DFT results

- Hf3TaS2TeSe5 in Pm: r2SCAN+D3(BJ) density 7.344 g/cm³, mean distance to the nearest neighbour 2.598 Å, lattice constant a 8.876 Å, lattice constant b 3.669 Å, lattice constant c 9.047 Å, β of the conventional cell 90.47 °
- Ag3MnF7(010) slab in Cm, 10.6 Å slab: PBEsol+DMFT largest lasting moment of a d shell in the paramagnet 2.958 μB, largest instantaneous moment of a d shell 3.080 μB
- Hf2NbTe6, V_{Te}⁰ center (next to 1 Hf and 2 Nb) in a sheet, 27-atom supercell: LDA (remark: doubtful: the result may have an error that comes from the set-up or the analysis) work function 4.9 eV
- β-TiCu4: PET-OMAD-S (machine-learned potential) volume 12 Å³ per atom
- Mn3CuO4 in Fmmm: WC (remark: doubtful: it includes the strain energy of another functional's geometry) formation energy -1.3 eV per atom
- RhSn4(101) slab in P4/nbm, 8.5 Å slab: MS0 work function 4.4 eV
- NaLiZnTe2(11-20) slab in P3m1, 6.6 Å slab: HSE06 mean distance to the nearest neighbour 2.723 Å, distance between the film's outermost nuclei 4.887 Å, shortest distance between two atoms 2.547 Å
- La5Cu4Zn(101) slab in P4/mmm, 14.1 Å slab: PBEsol work function 3.3 eV
- SrLa2Sn2 in P4/mbm, (100) surface, 9.0 Å film: r2SCAN+SOC work function 2.7 eV
- RbKS(001) slab in Pnma, 9.4 Å slab: r2SCAN+D4+SOC (remark: doubtful: it includes the strain energy of another functional's geometry) surface energy 0.3 J/m²
- MoCo3 in Pmmn: HSE06 (remark: doubtful: it includes the strain energy of another functional's geometry) formation energy 0.3 eV per atom; vs experimental value: MoCo3 (P63/mmc): formation enthalpy -21.2 kJ/mol (298 K, solid-electrolyte emf data)
- CoNi7Si2Ge2 in Pm, Ga_{Si} center (next to 10 Ni), 1 of 4 replaced: r2SCAN+rVV10 substitution energy 0.5 eV